| compound | space group | system | functional | result | expt. |
|---|---|---|---|---|---|
| β-moly disilicide | - | +3% equibiaxial strain in (0001), other strain components zero | DFT (PBE) | ΔE vs. the undeformed cell 32.35 meV per atom; mean biaxial stress (tension positive) 11.89 GPa | - |
| monoclinic Na4SnO3 | Cc | - | DFT (PBEsol) | conduction-band effective mass 1.37 m₀ | - |
| hexagonal nickel monoaluminide | P-6m2 | - | DFT (PBEsol) | mean atomic volume 12 Å3/atom | NiAl (Pm-3m): volume 11.96 Å³/atom (diffraction) |
| monoclinic CoNbF7 | P21/m | - | r2SCAN meta-GGA | magnetic moment 0.3 Bohr magnetons per atom | - |
| rhombohedral CdZn6Se3Te4 | R3m | +2% biaxial strain parallel to (0001) | r2SCAN meta-GGA | mean atomic volume 28 Å3/atom | - |
| orthorhombic B2NSb | Cmm2 | - | r2SCAN+D3(BJ) | volumetric mass density 4.197 g/cm³; average nearest-neighbor distance ⟨d_NN⟩ 1.631 Å; unit-cell edge length a 2.945 Å; length of lattice vector b 7.480 Å; c lattice constant 5.653 Å; average nearest-neighbor distance at the 3-coordinate Sb site 2.101 Å | - |
| monoclinic NaSb | P21/c | - | DFT (PBEsol) | Voigt–Reuss–Hill shear modulus 8.55 GPa; VRH Young's modulus 22.76 GPa | - |
| trigonal WMo3N4 | P-3m1 | - | DFT (PBE) | unit-cell edge length a 2.855 Å; c lattice constant 11.46 Å; volumetric mass density 10.83 g/cm³; average nearest-neighbor distance ⟨d_NN⟩ 2.167 Å; minimum distance from W to its nearest neighbors 2.216 Å; maximum distance from W to its first-shell neighbors 2.216 Å | - |
| hexagonal CoZn | P-6m2 | +2.25% biaxial strain parallel to (0001) | revPBE | lowest zone-center optical phonon frequency (negative if imaginary) 134.4 cm^-1 | - |
| Hg2Nb2O7 pyrochlore | - | +0.5% biaxial strain parallel to (001) | DFT (PBEsol) | mean atomic volume 13 Å3/atom | - |
| WO3 | Pm-3m | -1% biaxial strain in the (110) plane | PET-OMAD-S (machine-learned potential) | lowest zone-center optical phonon frequency (negative if imaginary) -200.1 cm^-1 | - |
| monoclinic NbSnS4 | C2/m | - | PBE+D3(BJ) | mean atomic volume 21 Å3/atom | - |